| compound | space group | case | functional | remark | result | lab value |
|---|---|---|---|---|---|---|
| tetragonal BaSrTa2O6 | P4/mmm | uniaxial ε_[100] = +1.6%, ε_⊥ = 0 | DFT-PBEsol | - | strain energy E_s 3.314 meV atom⁻¹; tension-positive uniaxial stress 5.303 GPa | - |
| tetragonal Sr2HfMnO6 | P4/mmm | - | PBE+U | not the ground state | net magnetization 0.33 Bohr magnetons per atom | - |
| cubic ZrTi | Pm-3m | at 10 GPa | PET-OMat-S (machine-learned potential) | - | average volume per atom 18.2 Å³ per atom | - |
| orthorhombic Tl2Ga2SeTe3 | Fmm2 | uniaxial [100] strain of +1.5% | HSE06@PBE | - | computed electronic band gap 0.53 eV | - |
| SnS | - | sheet | HSE06@PBE | - | computed smallest direct gap 1.905 eV | - |
| monoclinic TaNbO5 | P2/m | -0.5% (100) biaxial strain | DFT-PBEsol | - | a 5.679 Å; cell length b 3.541 Å; cell length c 11.92 Å; mass density 4.901 g/cc; average distance from each atom to its closest neighbor 1.856 Å; min. Ta–1NN distance 1.817 Å | - |
| monoclinic Ga2AlN3 | Cc | - | PBE+D3(BJ) | doubtful: it includes the strain energy of another functional's geometry | relative energy E_rel (reference: Imm2 ordering) -0.090 meV atom⁻¹ | - |
| GeC | P3m1 | -3% biaxial strain in the (0001) plane | DFT-PBEsol | - | minimum optical phonon frequency ω_min at the Γ point (imaginary modes negative) 56.76 cm⁻¹; relative permittivity ε_r (electronic contribution, averaged over directions) 7.821; directionally averaged long-wavelength refractive index 2.797; refractive index difference n_e − n_o 0.131 | - |
| trigonal PtCuAl | P3m1 | - | EAM (force field) | doubtful: it relaxed to a cell whose proportions differ from the given one's by over 8% | minimum optical phonon frequency ω_min at the Γ point (imaginary modes negative) 79.62 cm⁻¹ | - |
| rutile (titanium(IV) oxide) | - | +0.5% (001) biaxial strain | Buckingham (force field) | - | average volume per atom 10.2 Å³ per atom | unstrained TiO2 (P42/mnm): volume 10.41 Å³/atom (diffraction) |
| VSnS2Se2 | - | two-dimensional crystal | WC | - | D(E) averaged from about 0.2 eV below to about 0.2 eV above E_F 0.438 states/eV per atom; spin polarization near E_F 22.32 % | - |
| ZrSn2GeSi2N8 | Pm | -4.5% uniaxial strain along [001] | DFT (LDA) | - | effective mass of electrons 0.30 m0 | - |
| trigonal GeSiC2 | P3m1 | fixed SnSiC2 cell | DFT-PBEsol | without LO-TO splitting | ω_max(Γ) 708 cm⁻¹ | - |
| InBSb2 | P3m1 | - | DFT-PBEsol | - | E_form 0.45 eV per atom | - |
| orthorhombic RhCo11 | Pmm2 | +1.5% (100) biaxial strain | MACE-MPA-0 (machine-learned potential) | - | average volume per atom 11.5 Å³ per atom | - |
| rhombohedral sodium indate (NaInO2) | R-3m | - | PBE0@PBE | - | computed electronic band gap 2.91 eV | NaInO2 (rhombohedral delafossite, R-3m): band gap 3.9 eV (powder, diffuse reflectance spectroscopy) |